Simulation summary

Ba1 F12 Rh2 (P-1), atomically thin sheet, 1L by rVV10 -> cleavage energy E_cl 0.29 J/m^2
calcite-type AlBO3, Mn atom occupying an Al lattice site (Mn_Al), site fraction 1/8 by r2SCAN -> unit-cell parameter a 4.485 Å, unit-cell parameter c 13.83 Å, average distance from the dopant site to its 6 nearest neighbors 2.012 Å, volumetric strain based on volume per atom 1.662 %
Ba1 O3 (010) surface (Aea2), film thickness 3.6 Å by PET-OMat-S (machine-learned potential) -> E_surf 0.43 J/m^2
zinc-blende BAs, Zn dopant on a B site, 1 out of 16 by r2SCAN (remark: doubtful) -> substitutional energy 1.34 eV
La1 Nb2 O6 (C2/m) by r2SCAN -> unit-cell parameter a 9.611 Å, b-axis length 4.066 Å, unit-cell parameter c 7.246 Å, density 5.450 g/cc, mean nearest-neighbour (NN) spacing 1.990 Å, β (conventional cell) 115.1 °
Ga1 La2 N1 Y1 (P4/mmm), neutral N vacancy defect (Vac_N), relative to the pure elements, supercell of 30 atoms by r²SCAN+SOC (remark: doubtful: it includes the strain energy of another functional's geometry) -> defect formation energy 4.41 eV
Ga2 Mg3 Pd3 (Cmcm) by r2SCAN -> mean atomic volume 17.0 Å3/atom
O2 Pb1 (Pnma), Pt atom occupying a Pb lattice site (Pt_Pb), site fraction 1/8 by r2SCAN -> substitutional energy 1.02 eV
ZrTiPt2Si2 (R3m) by HSE06 -> m_e* 1.34 m0
Al5 Co2 Rh2 Ru1 (010) surface (Cm), film thickness 4.1 Å by PBEsol -> average DOS within approximately ±0.2 eV of the Fermi level 0.806 states/eV per atom, degree of spin polarisation around E_F -32.63 %, max. atomic spin moment m_s 1.174 μB
Cr3Ge (Pm-3n) by r2SCAN -> calculated band gap E_g 0.00 eV [experiment: band gap = 0 eV (A15, a metal, no gap)]
Cs1 Fe2 Se3 (110) surface (Cmcm), film thickness 14.8 Å by PBEsol -> average DOS within approximately ±0.2 eV of the Fermi level 0.548 states/eV per atom, degree of spin polarisation around E_F -9.51 %, max. atomic spin moment m_s 1.043 μB
chalcopyrite MgSiAs2 by HSE06 -> calculated largest energy gap near the Fermi level 1.816 eV, calculated E_LUMO − E_HOMO 1.816 eV [experiment: band gap = 1.83 eV]
Ga2 La1 Pd1 Rh1 (I-4m2) by r2SCAN -> unit-cell parameter a 4.248 Å, unit-cell parameter c 10.59 Å
CaPd6Cu6 (C2/m), neutral Pd vacancy (site 2 of 3), 26-atom cell, from the pure elements by SG4 (remark: doubtful: it includes the strain energy of another functional's geometry) -> defect formation energy 1.63 eV
B6 Hf2 Sc1 (P-31m) by PBEsol -> average DOS within approximately ±0.4 eV of the Fermi level 0.173 states/eV per atom